PBE0@PBE predicts that ordered Cs$_{0.75}$Rb$_{0.25}$F [Cmmm] (uniaxially strained by +1.5% along [100], zero transverse strain) has a computed smallest direct gap of 7.937 eV.
HSE03 gives an isolated sheet of titanium tin sulfide TiSnS$_4$ a computed smallest direct gap of 1.353 eV.
GLLB-SC predicts that Sn2S3O12 [R-3] has a computed smallest direct gap of 4.438 eV.
GW (G0W0 from PBE) gives GaPSe$_4$ [I$\bar{4}$] (-3.6% equibiaxial strain in (001)) a computed smallest direct gap of 2.909 eV.
HSE06 predicts that Al$_2$NP [P3m1] has a computed smallest direct gap of 0.190 eV.
r2SCAN+rVV10 predicts that Ba2LaNbO6 [C2/m] has a computed smallest direct gap of 3.721 eV.
PBE0 predicts that A-type Y2O3 [P-3m1] has a computed smallest direct gap of 6.645 eV. When Y2O3 (Ia-3) is measured, the band gap is 5.6 eV (approximate value).
r2SCAN+rVV10 predicts that MoAsBr [R3m] (at 0.5 GPa) has a computed smallest direct gap of 0.959 eV.
GW (G0W0 from PBE) gives zinc blende ZnS [F$\bar{4}$3m] a computed smallest direct gap of 3.332 eV. Experimentally, it has a band gap of 3.68 eV (zinc blende, direct, bulk).
r2SCAN+rVV10 predicts that 1T-HfSe$_2$ (sheared by +3.6% between the [11$\bar{2}$0] and [0001] axes) has a computed smallest direct gap of 1.624 eV. Measurements on unstrained HfSe2 (1T, P-3m1) find a smallest direct gap of 2.02 eV (reflectivity).
r2SCAN gives ordered W$_{0.5}$Mo$_{0.5}$S$_2$ [P$\bar{6}$m2] (uniaxially strained by +1.5% along [0001], zero transverse strain) a computed smallest direct gap of 1.651 eV. Experiment gives unstrained W0.5Mo0.5S2 (alloy, P63/mmc) a smallest direct gap of 1.85 eV (photoluminescence).
HSE03 gives the thorium titanium oxide ThTi$_2$O$_6$ [C2/m] a computed smallest direct gap of 4.681 eV.
GW (G0W0 from PBE) gives KMgSb [P4/nmm] (on the lattice of KMgBi) a computed smallest direct gap of 1.605 eV.
PBE0@PBE gives AgAsBr$_4$ [P2/m] (at 1 GPa) a computed smallest direct gap of 2.742 eV.
PBE gives Ge$_2$BiSbTeSe$_4$ [Cm] (-1.2% equibiaxial strain in (100)) a computed smallest direct gap of 0.324 eV.
LDA gives MgCd2Zn3O6 [Cm] a computed smallest direct gap of 0.411 eV.
r2SCAN predicts that ordered YSc$_{1.5}$Al$_{0.5}$N$_3$ [C2/m] (at 15 GPa) has a computed smallest direct gap of 1.276 eV.
PBE0@PBE predicts that alpha-Si$_3$N$_4$ (+2.4% (0001) biaxial strain, out-of-plane dimension fixed) has a computed smallest direct gap of 6.566 eV. As measured, unstrained Si3N4 (P31c) has an optical gap of 5.6 eV (powder, diffuse reflectance edge).
HSE06 predicts that PdS [P42/mmc] (on the lattice of PtS) has a computed smallest direct gap of 1.086 eV. When unstrained PdS (P42/m) is measured, the band gap is 1.6 eV.
HSE06 gives an isolated sheet of MgGeI$_4$ (constrained to the CdGeI$_4$ lattice) a computed smallest direct gap of 3.287 eV.
HSE06@PBE gives the cadmium sulfide CdS [P6$_3$mc] (constrained to the CdSe lattice) a computed smallest direct gap of 1.765 eV. Experiment gives unstrained CdS (greenockite, P63mc) a band gap of 2.4 eV.
HSE06@PBE gives ordered CsPbBr$_{1.5}$Cl$_{1.5}$ [R$\bar{3}$m] (+1% equibiaxial strain in (0001)) a computed smallest direct gap of 2.220 eV. Measurements on unstrained CsPbBr1.5Cl1.5 (alloy, Pnma) find a band gap of 2.72 eV.
mBJ gives gaspéite (NiCO$_3$) (+1% equibiaxial strain in (0001)) a computed smallest direct gap of 5.309 eV.
HSE06 predicts that ordered Cd$_{0.5}$Zn$_{0.5}$O [P3m1] has a computed smallest direct gap of 1.491 eV.
HSE06 predicts that cubic BaTiO3 [Pm-3m] has a computed smallest direct gap of 3.157 eV. As measured, BaTiO3 (Pm-3m) has a band gap of 3.41 eV (thermal gap from high-temperature equilibrium conductivity (above 600 C), conductivity minimum vs PO2).
B3PW91 gives ordered AlTe$_{0.5}$Se$_{0.25}$S$_{0.25}$ [P3m1] (+3% equibiaxial strain in (0001)) a computed smallest direct gap of 1.914 eV.
PBE0@PBE predicts that 2H-GaS has a computed smallest direct gap of 3.226 eV. As measured, GaS (P63/mmc) has a smallest direct gap of 2.79 eV (powder, diffuse reflectance).
HSE03 gives the potassium aluminum fluoride KAlF$_4$ [I$\bar{4}$m2] a computed smallest direct gap of 8.327 eV.
HSE06@PBE predicts that ordered MoSe$_{0.5}$Te$_{1.5}$ [P3m1] (+1.5% (0001) biaxial strain, out-of-plane dimension fixed) has a computed smallest direct gap of 1.306 eV.
HSE06@PBE predicts that rhombohedral WS$_2$ (-1.5% equibiaxial strain in (0001)) has a computed smallest direct gap of 2.721 eV. In experiments on unstrained WS2 (3R, R3m), the smallest direct gap is 2.06 eV (77 K, A exciton transition energy, exciton binding not added).
HSE06@PBE predicts that Ga$_6$AlP$_2$As$_5$ [Cm] (+1% [100] uniaxial strain) (remark: doubtful: the k-mesh, or the interpolation on it, may be too coarse) has a computed smallest direct gap of 1.425 eV.
HSE06 predicts that ordered Sc$_{0.5}$In$_{0.125}$Al$_{0.375}$N [C2/m] has a computed smallest direct gap of 2.604 eV.